Calculated properties

NiO (space group R-3m) was studied in PBE+U, where its elastic stiffness coefficient c33 equals 326.8 GPa, its elastic stiffness coefficient c44 equals 117.1 GPa, its ν_VRH equals 0.271, its polycrystalline longitudinal sound velocity equals 7.294 km/s, its transverse elastic wave velocity in the polycrystal equals 4.091 km/s and its Debye temperature from elastic constants equals 638.7 K. Experimentally, NiO (R-3m) has a Poisson's ratio of 0.28 (single crystal, 298 K, Voigt-Reuss-Hill average of measured pseudocubic elastic constants), a longitudinal speed of sound of 6.58 km/s (trigonal, single crystal, 296 K, Hill average from single-crystal constants, ultrasonic pulse), a transverse speed of sound of 3.651 km/s (trigonal, single crystal, 296 K, Hill average from single-crystal constants, ultrasonic pulse) and a Debye temperature of 571.8 K (trigonal, single crystal, 300 K, from elastic constants, ultrasonic pulse). Ag₂GaAlS₄ (space group I4̄, tetragonal) was studied in MACE-MPA-0 (machine-learned potential), where its Hill shear modulus equals 18.67 GPa, its E_VRH equals 50.58 GPa, its elastic stiffness coefficient c11 equals 74.89 GPa, its elastic stiffness coefficient c12 equals 54.04 GPa, its elastic stiffness coefficient c13 equals 50.39 GPa and its elastic stiffness coefficient c33 equals 66.05 GPa. beta-In2Se3 (space group R-3m) was studied in PBE+D3(BJ), where its ρ equals 6.210 g cm⁻³, its ⟨dNN⟩ equals 2.721 angstrom, its lattice parameter along the a axis equals 3.979 angstrom, its lattice parameter c equals 27.30 angstrom and its mean distance between the indium site and the 6 closest atoms equals 2.807 angstrom. In the lab, In2Se3 (R-3m) shows a = 4.025, c = 28.762 Å (α (rhombohedral, R)). In the lab, In2Se3 (hexagonal) shows a density of 5.8 g/cm³ (298 K). Within PBEsol, Pb₂SnTiO₆ (space group R3m, rhombohedral) is found to have a cell volume per atom of 13 Å3/atom. rutile-type zinc(II) fluoride (+0.8% axial strain in the [100] direction) was studied in MACE-MPA-0+D3(BJ) (machine-learned potential), where its strain energy equals 0.142 meV/atom and its uniaxial stress σ (positive in tension) equals 0.478 GPa. Within PBE+D3(BJ), AuAlPI (space group R3m, rhombohedral) (in the AuAlPBr lattice) is found to have a ⟨dNN⟩ of 2.577 angstrom and a mean distance between the iodine site and the 3 closest atoms of 2.933 angstrom. Within PBE, AuCuV2Se4 (space group P-6m2) is found to have a formation energy of -0.4 eV atom⁻¹. RhCu₂Al₆ (space group C2/m, monoclinic) was studied in PET-OMat-S (machine-learned potential), where its cell volume per atom equals 17 Å3/atom. Fe₅ZnO₈ (space group F4̄3m, cubic) (+1.2% axial strain in the [110] direction) was studied in PET-OMat-S (machine-learned potential), where its strain energy equals 0.865 meV/atom and its uniaxial stress σ (positive in tension) equals 1.967 GPa. Within LDA, LuBiSc₂O₆ (space group P4/mmm, tetragonal) is found to have a minimum optical phonon frequency ω_min at the Γ point (imaginary modes negative) of -239.3 cm^-1. NbMnGe (space group P6̄2m, hexagonal) was studied in PBE, where its density of electronic states g(E) within roughly 0.2 eV on either side of the Fermi level equals 0.995 states/eV per atom, its degree of spin polarisation around EF equals -45.36 % and its largest on-site spin moment equals 2.370 Bohr magnetons. Within PET-OMAD-S (machine-learned potential), Pt₄Zn₃Ga₃ (space group P2/m, monoclinic) is found to have a cell volume per atom of 16 Å3/atom.